First-principles data

Q: What does PET-MAD-S 1.6+D3(BJ) (machine-learned potential) give for CdBrCl [No. 8]?
A: The volume is 26.9 Å³ per atom.

Q: What does PET-OMat-S (machine-learned potential) give for CoCuGe2 [No. 31]?
A: The volume is 14.1 Å³ per atom.

In the lab, Cu3NbS4 (P-43m) shows a volume of 20.80 Å³/atom (294 K, diffraction).
Q: What does PET-MAD-S 1.6 (machine-learned potential) give for sulvanite-type copper niobium sulfide [No. 215]?
A: The volume is 20.8 Å³ per atom.

Task: estimate the PET-MAD-S 1.6 (machine-learned potential) result for HfZrTi2O8 [No. 21].
Answer: volume 12.8 Å³ per atom

When LiNbO3 (R3c) is measured, the volume is 10.61 Å³/atom (293 K, diffraction).
Task: estimate the MACE-MPA-0 (machine-learned potential) result for ferroelectric LiNbO3 [R3c].
Answer: volume 11.2 Å³ per atom

In experiments on CoFe (Pm-3m), the volume is 11.66 Å³/atom (diffraction).
Task: estimate the MACE-MPA-0 (machine-learned potential) result for B2 CoFe [No. 221].
Answer: volume 11.7 Å³ per atom

Q: What does r2SCAN+D3(BJ) give for WMoS2Te2 [No. 8]?
A: The volume is 22.2 Å³ per atom.

Q: What does rigid-ion Morse (force field) give for ilmenite-type magnesium metastannate?
A: The volume is 11.5 Å³ per atom.

Q: What does MACE-MPA-0 (machine-learned potential) give for NbWHfTiO8 [No. 6]?
A: The volume is 12.1 Å³ per atom.

Measurements on MgO (Fm-3m) find a volume of 9.34 Å³/atom (diffraction).
Q: What does MACE-MPA-0+D3(BJ) (machine-learned potential) give for magnesia [No. 225]?
A: The volume is 9.3 Å³ per atom.

As measured, GaP (F-43m) has a volume of 20.24 Å³/atom (diffraction).
Task: estimate the PBE+D3(BJ) result for 3C-gallium(III) phosphide.
Answer: volume 20.7 Å³ per atom

Task: estimate the AM05 result for In2Hf2O7 [No. 12].
Answer: volume 15.2 Å³ per atom

Q: What does CHGNet 0.3.0 (machine-learned potential) give for CoNiZr2O6 [No. 146]?
A: The volume is 11.9 Å³ per atom.

Q: What does MACE-MPA-0 (machine-learned potential) give for In5AlPSb5 [No. 1]?
A: The volume is 33.2 Å³ per atom.

Task: estimate the DFT (r2SCAN) result for perovskite barium zirconium trisulfide.
Answer: volume 25.1 Å³ per atom

Task: estimate the PBE+D3(BJ) result for HfPt2S6 [No. 12].
Answer: volume 19.3 Å³ per atom

Experimentally, ZrSe3 (P21/m) has a volume of 23.74 Å³/atom (diffraction).
Q: What does PBE+D3(BJ) give for zirconium triselenide [No. 11]?
A: The volume is 23.0 Å³ per atom.

Task: estimate the DFT-PBE result for hexagonal CoNiP [P-62m].
Answer: volume 10.8 Å³ per atom

Task: estimate the DFT-PBEsol result for Al2GaPSb2 [I-4m2].
Answer: volume 25.8 Å³ per atom

Task: estimate the DFT-PBEsol result for TiSi2O6 [No. 21].
Answer: volume 15.7 Å³ per atom

Task: estimate the DFT-PBEsol result for Y2Sc2AlN5 [No. 8].
Answer: volume 12.1 Å³ per atom

Experimentally, Mg (P63/mmc) has a volume of 23.24 Å³/atom (diffraction).
Task: estimate the DFT-PBE result for magnesium metal [No. 63].
Answer: volume 22.9 Å³ per atom

Task: estimate the DFT-PBE result for Y166 [No. 191].
Answer: volume 17.8 Å³ per atom

Q: What does PET-OMat-S (machine-learned potential) give for In2GaAl3Sb5As [No. 8]?
A: The volume is 31.0 Å³ per atom.

Task: estimate the MACE-MPA-0 (machine-learned potential) result for ZnPb3 [No. 221].
Answer: volume 28.5 Å³ per atom

Experimentally, HfNi2 (Fd-3m) has a volume of 13.72 Å³/atom (diffraction).
Task: estimate the DFT-PBEsol result for cubic Laves phase HfNi2.
Answer: volume 13.3 Å³ per atom

Task: estimate the DFT (r2SCAN) result for Pt6CoIrSi8 [No. 8].
Answer: volume 14.5 Å³ per atom

Q: What does PET-OMat-S+D3(BJ) (machine-learned potential) give for Cs5Sr2BiSb2 [No. 107]?
A: The volume is 48.6 Å³ per atom.

Q: What does DFT-PBE give for KNaAl2Te4 [No. 97]?
A: The volume is 31.8 Å³ per atom.

Q: What does DFT-PBEsol give for CuSnO2 [No. 107]?
A: The volume is 15.4 Å³ per atom.

As measured, NaSb (P21/c) has a volume of 29.80 Å³/atom (diffraction).
Q: What does PET-MAD-S 1.6+D3(BJ) (machine-learned potential) give for NaSb [No. 14]?
A: The volume is 28.4 Å³ per atom.

Q: What does DFT (r2SCAN) give for SnSi2N4 [No. 11]?
A: The volume is 12.3 Å³ per atom.